First-principles data

Compound & Space group & System & expt. & Functional & Remark & Result \\
\hline
Cs$_2$BaI$_4$ & #12 & (0 1 0)-oriented surface, 10.1 Å thick & - & HSE06 & - & specific surface energy 0.17 J m-2 \\
Pd9NiSn2 & P4/mmm & Al substituting for Sn, 1 in 4 & - & HISS & doubtful: the cells may be in different spin or electronic states, so their differences needn't come from the stated change & net spin magnetic moment per cell 3.644 μ_B \\
CoNi$_2$Cu & #166 & (11-20)-oriented surface, 4.9 Å thick & - & PBEsol & - & magnetic moment 0.77 μB/atom \\
Bi3Te2Se2 & C2/m & - & - & PET-MAD-S 1.6 (machine-learned potential) & - & G$_H$ 11.97 GPa; E$_{VRH}$ 31.16 GPa; Poisson's ratio (Voigt–Reuss–Hill average) 0.301 \\
Zr3CrAl2C2 & P3m1 & Mn substituting for Cr, 1 in 4 & - & r2SCAN & - & electronic density of states near the Fermi level (within about 0.4 eV) 0.366 states/eV per atom; spin polarization around the Fermi energy 8.18 %; net spin magnetic moment per cell 8.009 μ_B; highest spin magnetic moment among all atomic sites 2.849 μ_B \\
Pt$_8$Sb & #139 & (1 1 0)-oriented surface, 11.9 Å thick & - & r2SCAN & - & ⟨d$_{NN}$⟩ 2.739 Å; z$_{max}$ − z$_{min}$ of the slab's atomic positions 9.830 Å; shortest nearest-neighbor distance 2.704 Å \\
Ba2Ag3Al4Sn & P-4m2 & neutral Al vacancy (site 1 of 3), 30-atom cell & - & r2SCAN & - & average nearest-neighbor outward relaxation at the defect site 0.054 Å; maximum host-atom displacement 0.221 Å \\
ordered Ba$_{0.8}$Sr$_{0.2}$Zn & #123 & (1 1 0)-oriented surface, 11.2 Å thick & - & HSE06 & - & electronic density of states near the Fermi level (within about 0.2 eV) 0.792 states/eV per atom \\
RbMg$_4$Sb$_3$ & #166 & neutral vacancy on the Sb sublattice (VSb) (8-fold site), 32-atom cell, μ$_i$ = μ$_i$(pure element) & - & r2SCAN & - & defect formation energy 3.39 eV \\
chalcopyrite cadmium germanium diarsenide & - & Zr substituting for Cd (ZrCd), 1 out of 8 & - & r2SCAN & - & lattice constant a 5.999 Å; cell length c 11.34 Å; average distance from the impurity site to the 4 nearest atoms 2.638 Å; atomic volume change ΔΩ/Ω$_0$ 0.813 % \\
LiCuGa$_2$Se$_4$ & #121 & Te substituting for Se (TeSe), 12.5% Te-doped & - & HSE06 & - & lattice constant a 5.607 Å; cell length c 11.81 Å; average distance from the impurity site to the 4 nearest atoms 2.607 Å \\
Sr3Cu2Zn2Sb4 & P-3m1 & Ga substituting for Zn, 1 in 6 & - & HSE06 & doubtful & net spin magnetic moment per cell 0.499 μ_B; highest spin magnetic moment among all atomic sites 0.047 μ_B \\
cesium lead tribromide & #63 & - & CsPbBr3 (Pnma): bulk modulus = 15.5 GPa & PET-OMAD-S (machine-learned potential) & - & bulk modulus B$_0$ 15 GPa \\
Ba$_3$Au$_4$Cu$_2$ & #12 & - & - & MACE-MPA-0 (machine-learned potential) & - & frequency of the lowest Γ-point optical mode (negative values denote imaginary frequencies) 39.21 cm-1 \\
face-centered cubic platinum & - & (3 1 1)-oriented surface, 9.5 Å thick & - & r2SCAN & - & ⟨d$_{NN}$⟩ 2.689 Å; z$_{max}$ − z$_{min}$ of the slab's atomic positions 7.944 Å; shortest nearest-neighbor distance 2.654 Å \\
NbPdSi & #62 & - & - & r2SCAN & - & electronic density of states near the Fermi level (within about 0.4 eV) 0.527 states/eV per atom \\
β-Na2ThF6 (10-10) surface & - & film thickness 10.4 Å & - & OFR2 & - & IP 7.74 eV \\
Rb2HgGeSe4 & I-4 & (100) surface, 7.7 Å film & - & r2SCAN & - & IP 5.38 eV \\
Rb$_2$CaThSe$_4$ & #10 & neutral vacancy on the Th sublattice (VTh), supercell size: 32 atoms & - & HSE06 & - & calculated largest energy gap near the Fermi level 1.861 eV; calculated occupied-unoccupied gap 0.303 eV; net spin magnetic moment per cell 4 μ_B; highest spin magnetic moment among all atomic sites 0.715 μ_B \\
Ce2Si7 & Cmmm & (110) surface, 11.4 Å film & - & HSE06 & - & calculated energy gap 0.00 eV \\
ordered Cd$_{0.5}$Hg$_{0.5}$Se & #8 & - & - & SevenNet-0+D3(BJ) (machine-learned potential) & - & E$_{form}$ -0.37 eV/atom \\
MgYAl$_4$ & - & film with its surfaces parallel to the (100) planes, approximately 9 Å in thickness, {11-20}-oriented with respect to the parent hexagonal axes & - & PBEsol & - & electronic density of states near the Fermi level (within about 0.2 eV) 0.500 states/eV per atom \\
Na$_4$Zn$_2$FeCuF$_{12}$ & #8 & - & - & optPBE-vdW & - & electronic density of states near the Fermi level (within about 0.4 eV) 0.338 states/eV per atom; spin polarization around the Fermi energy -29.59 %; highest spin magnetic moment among all atomic sites 3.861 μ_B \\
Mg$_8$Bi & #139 & (1 0 1)-oriented surface, 12.1 Å thick & - & MS-PBEl & - & E$_{vac}$ − E$_F$ 3.45 eV \\
MoSeTe & P63mc & sheet, 1 layer & - & HSE06 & - & CBM effective mass 0.56 m_e \\
Zn2TiO4 & P4322 & Cd substituting for Zn (4-fold site), 1 in 8 & undoped Zn2TiO4 (cubic inverse spinel, Fd-3m): optical gap = 3.56 eV (direct Tauc plot, phase assigned within multiphase powder, diffuse reflectance Tauc plot) & optPBE-vdW & - & calculated largest energy gap near the Fermi level 2.395 eV; calculated occupied-unoccupied gap 2.395 eV \\
Ti$_2$FeRh$_2$CuAl$_2$ & #115 & neutral Ti on the Rh site (TiRh) (site 1 of 2), supercell size: 32 atoms & - & r2SCAN & - & average nearest-neighbor outward relaxation at the defect site 0.027 Å; maximum host-atom displacement 0.081 Å \\
MnNi14As & P4/mmm & neutral Mn-on-Ni antisite (site 2 of 5), 32-atom cell & - & SOGGA11 & - & electronic density of states near the Fermi level (within about 0.4 eV) 1.431 states/eV per atom; spin polarization around the Fermi energy -21.75 %; net spin magnetic moment per cell 20.53 μ_B; highest spin magnetic moment among all atomic sites 3.013 μ_B \\
Cu$_2$ZnSiS$_2$Te$_2$ & #42 & I substituting for Te (ITe), 1 out of 8 & - & LDA & - & calculated occupied-unoccupied gap 0.000 eV \\
ruthenium oxide & #12 & - & RuO2 (P42/mnm): formation enthalpy = -72.8 kcal/mol (298 K) & vdW-DF-cx & doubtful: it includes the strain energy of another functional's geometry & E$_{form}$ -1.13 eV/atom \\
MgLu2Ge2 & P4/mbm & - & - & HSE06 & doubtful: it includes the strain energy of another functional's geometry & E$_{form}$ -0.80 eV/atom \\
gadolinium orthoaluminate & #74 & neutral vacancy on the Gd sublattice (VGd), supercell size: 40 atoms & undoped GdAlO3 (Pnma): optical gap = 7.08 eV (host exciton energy) & HISS & doubtful & calculated largest energy gap near the Fermi level 4.620 eV; calculated occupied-unoccupied gap 0.578 eV; net spin magnetic moment per cell 46 μ_B; highest spin magnetic moment among all atomic sites 6.940 μ_B \\